Computed values

With RPBE, we obtain for GaAl3O6 [R3, no. 146] a calculated electronic band gap of 4.62 eV. Experiment gives GaAl3O6 (alloy, R-3c) a band gap of 7.88 eV (film, XPS energy-loss onset).
Calculations on B2 nickel monoaluminide with DFT-PBE yield a density ρ of 5.871 g/cm3, an average nearest-neighbor distance of 2.506 Å, a length of lattice vector a of 2.894 Å and a mean bond length between the Al site and its 8 nearest neighbours of 2.506 Å. As measured, it has a density of 5.98 g/cm³ (B2) and a = 2.887 Å (B2).